Computed values

formula & symmetry & case & functional & remark & result & experiment \\
\hline
Y2Al3InN6 & C2/m & - & r2SCAN & - & electron band mass 0.43 m_e & - \\
Cu2LaGe2 & I4/mmm, #139 & neutral vacant La site, 25-atom simulation cell & PBEsol & - & electronic DOS in a window of about ±0.4 eV centered on the Fermi energy 0.345 states/eV per atom & - \\
Ga2InSb3(010) slab & Cm, #8 & thickness t = 13.5 Å & PBEsol & doubtful: it includes the strain energy of another functional's geometry & surface energy 0.55 J/m2 & - \\
Sb2Se3 & Pnma & - & PBE+D3(BJ) & - & hole effective mass (harmonic mean over directions) 0.415 m_e & - \\
GaTlGe2Te2 & R3m, #160 & neutral vacant Te site (next to 3 Tl), relative to the pure elements, supercell of 24 atoms & LDA & - & energy of formation 1.02 eV & - \\
GeSi3O8 & C2/m, #12 & neutral vacant O site (site 1 of 3), relative to the pure elements, supercell of 36 atoms & PBE & - & energy of formation 4.94 eV & - \\
half-Heusler NiTiSi & - & - & PBEsol & - & mean atomic volume 14.0 A^3/atom & NiTiSi (Pnma): volume 13.19 Å³/atom (diffraction) \\
ilmenite TiNiO3(0001) slab & R-3, #148 & thickness t = 18.1 Å & PBEsol & not the ground state & magnetization M 0.39 μB/atom & - \\
RuRhAl2 & P4/mmm & - & PET-OMAD-S (machine-learned potential) & - & heat of formation -0.90 eV atom⁻¹ & - \\
AlInSb2(11-20) slab & P3m1, #156 & thickness t = 8.9 Å & HSE06@PBE & - & E_vac − E_CBM 3.62 eV & - \\
TeSe5 & C2, #5 & - & r²SCAN+D3(BJ) & - & electron band mass 0.19 m_e & - \\
Si6Ge5Sn & P3m1, #156 & Si-site Ga (site 4 of 6), 5.56% Ga substitution & PBE & - & lattice parameter along the a axis 4.019 Å; lattice parameter c 19.77 Å; avg. dopant–NN distance (4 neighbors) 2.474 Å; change in average atomic volume 0.283 % & - \\
Li2PdO2 & Immm & (010) surface, 5.7 Å film & r2SCAN & - & surface energy 0.75 J/m2 & - \\
L10 FeNi & P4/mmm & - & PBE & - & electronic DOS in a window of about ±0.4 eV centered on the Fermi energy 0.702 states/eV per atom; degree of spin polarisation around E_F -37.47 %; largest atomic spin magnetic moment 2.639 μB & FeNi (alloy, Fm-3m): ordered moment 2.6 μB (for Fe, neutron diffuse scattering) \\
Zn3CdMgSe5 & Imm2, #44 & - & PET-OMat-S (machine-learned potential) & - & heat of formation -0.79 eV atom⁻¹ & - \\
ZnPtZr2 & P4mm, #99 & Zn-site Al, 25% Al substitution & LDA & - & electronic DOS in a window of about ±0.4 eV centered on the Fermi energy 0.598 states/eV per atom & - \\